Computed values

We ran DFT (PBEsol) on TaPtCu4 (F-43m) and found that its mean density of states in a window of roughly ±0.2 eV centred on E_F is 0.545 states/eV per atom, its Hill shear modulus is 99.65 GPa, its Young's modulus (Voigt–Reuss–Hill average) is 260.2 GPa, its C11 is 353.1 GPa, its C12 is 157.9 GPa and its C44 is 101.1 GPa.

We ran WC on Heusler TiCo2Sn (Fm-3m, no. 225) and found that its mean density of states in a window of roughly ±0.2 eV centred on E_F is 0.335 states/eV per atom, its average Fermi velocity is 3.095 10⁵ m/s, its spin polarisation in the vicinity of the Fermi level is 63.42 % and its largest local spin magnetic moment μ_spin is 1.040 Bohr magnetons. When it is measured, the ordered moment is 1.03 μB (for Co, Moment per Co).

We ran hybrid DFT (HSE06) on YPd5Ga (P4/mmm, no. 123) (constrained to the YPd5Si lattice) and found that its mean density of states in a window of roughly ±0.2 eV centred on E_F is 0.250 states/eV per atom.

We ran DFT (r2SCAN) on Zr4GaGeC2 (P-6m2, no. 187) (constrained to the Zr4GaSnC2 lattice) and found that its mean density of states in a window of roughly ±0.2 eV centred on E_F is 0.352 states/eV per atom.

We ran DFT (r2SCAN) on Cr3Ru (Immm, no. 71) and found that its mean density of states in a window of roughly ±0.2 eV centred on E_F is 1.049 states/eV per atom and its average Fermi velocity is 3.478 10⁵ m/s.

We ran WC on InSnSb (P3m1, no. 156) (+1.5% strain along the [0001] axis, no transverse cell relaxation) and found that its mean density of states in a window of roughly ±0.2 eV centred on E_F is 0.403 states/eV per atom and its average Fermi velocity is 8.509 10⁵ m/s.

When TiV2 (I4/mmm) is calculated with r2SCAN+SOC, the mean density of states in a window of roughly ±0.2 eV centred on E_F is 1.410 states/eV per atom, the average Fermi velocity is 2.877 10⁵ m/s, the intraband plasma frequency ω_p (isotropic average) is 5.073 eV, the Drude plasma frequency for light polarized in the basal plane is 5.458 eV, the unscreened plasma frequency along c is 4.197 eV and the ⟨ρλ⟩ (orientational average) is 6.435 10⁻¹⁶ Ω m².

We ran vdW-DF3-opt2 on BaPdCdGa (R3m, no. 160) (+2% strain along the [0001] axis, no transverse cell relaxation) and found that its mean density of states in a window of roughly ±0.2 eV centred on E_F is 0.654 states/eV per atom and its average Fermi velocity is 4.609 10⁵ m/s.

We ran DFT (PBEsol) on Ag3Ga (Pm-3m) (+1.6% biaxial strain in the (111) plane, other dimensions held) and found that its mean density of states in a window of roughly ±0.2 eV centred on E_F is 0.319 states/eV per atom, its average Fermi velocity is 11.19 10⁵ m/s, its total energy per atom referenced to zero strain is 6.402 meV atom⁻¹ and its mean in-plane normal stress in the tension-positive convention is 3.595 GPa.

We ran r2SCAN+SOC on NbW2C (Cmcm, no. 63) and found that its mean density of states in a window of roughly ±0.2 eV centred on E_F is 0.546 states/eV per atom.

When HfMnRuRh (F-43m, no. 216) is calculated with DFT (LDA), the mean density of states in a window of roughly ±0.2 eV centred on E_F is 0.676 states/eV per atom, the average Fermi velocity is 2.301 10⁵ m/s, the spin polarisation in the vicinity of the Fermi level is 65.88 % and the largest local spin magnetic moment μ_spin is 3.316 Bohr magnetons.

We ran r2SCAN-L on Mg4LaAg (P4/mmm) (remark: doubtful) and found that its mean density of states in a window of roughly ±0.2 eV centred on E_F is 0.555 states/eV per atom.

When body-centered tetragonal In (under uniaxial strain of -0.8% in the [110] direction) is calculated with vdW-DF2, the mean density of states in a window of roughly ±0.2 eV centred on E_F is 0.662 states/eV per atom, the average Fermi velocity is 10.64 10⁵ m/s, the intraband plasma frequency ω_p (isotropic average) is 7.938 eV and the ⟨ρλ⟩ (orientational average) is 9.172 10⁻¹⁶ Ω m². Experimentally, unstrained In (I4/mmm) has a plasma energy of 10.9 eV (unrestricted Drude plus two-Lorentz fit).

We ran WC on Pt5GaP (P4/mmm, no. 123) and found that its mean density of states in a window of roughly ±0.2 eV centred on E_F is 0.155 states/eV per atom.

We ran DFT (LDA) on Sc4Zr2In2ON (I4/mmm, no. 139) and found that its mean density of states in a window of roughly ±0.2 eV centred on E_F is 0.624 states/eV per atom.

We ran optB86b-vdW on Ti3N2 (R-3c, no. 167) and found that its mean density of states in a window of roughly ±0.2 eV centred on E_F is 0.431 states/eV per atom.